First-principles data

ordered Hf₀.₅Zr₀.₅GaSn₂ (Cmme, orthorhombic) (superlattice period 2 + 2) was studied in DFT-r2SCAN, where its computed band gap equals 0.00 eV. Within DFT-PBEsol, Pt2Pd2SiGe (P4mm) (1 + 1 superlattice) is found to have a computed band gap of 0.00 eV. Within rev-vdW-DF2, CMo₂ (P3̄m1, trigonal) is found to have a computed band gap of 0.00 eV. When CMo2 (hexagonal, L'3 type, P63/mmc) is measured, the band gap is 0 eV (a metal, no gap). Cd₅Ag (P4/mmm, tetragonal) was studied in DFT (LDA), where its computed band gap equals 0.00 eV. Ni₅Mn (Amm2, orthorhombic) was studied in DFT-r2SCAN, where its computed band gap equals 0.00 eV. Within DFT-HSE06, SrCaAg2As2 (P-3m1) is found to have a computed band gap of 0.36 eV. Within PBEsol+DMFT, BaCo3Pb2 (P6/mmm) is found to have a computed band gap of 0.00 eV. Ba8PbGeP2 (P4/mmm) (1 + 1 superlattice) was studied in WC, where its computed band gap equals 0.00 eV. Within DFT (LDA), CdHgTe2 (P4/mmm) (1 + 1 superlattice) is found to have a computed band gap of 0.00 eV. ordered RhAl₀.₅Ga₀.₅ (Fm3̄m, cubic) (superlattice period 1 + 1) was studied in HSEsol, where its computed band gap equals 0.00 eV. ordered Cs₀.₅K₀.₅AuCl₄ (C2, monoclinic) (superlattice period 1 + 1) was studied in DFT-HSE06, where its computed band gap equals 3.37 eV. MgGeSbAs (I2₁2₁2₁, orthorhombic) (superlattice period 3 + 3) was studied in DFT-r2SCAN, where its computed band gap equals 0.81 eV. Mg2Ag2AsP (P4mm) (1 + 1 superlattice) was studied in r²SCAN0, where its computed band gap equals 0.90 eV. WC-type molybdenum phosphide was studied in DFT-HSE06, where its computed band gap equals 0.00 eV. When MoP (P-6m2) is measured, the band gap is 0 eV (a metal, no gap). Within DFT-HSE06, ordered CaSn₂Se₁.₅S₁.₅ (P2/c, monoclinic) (superlattice period 2 + 2) is found to have a computed band gap of 0.80 eV. Within optPBE-vdW, Pt₄Ce (I4/mmm, tetragonal) is found to have a computed band gap of 0.00 eV.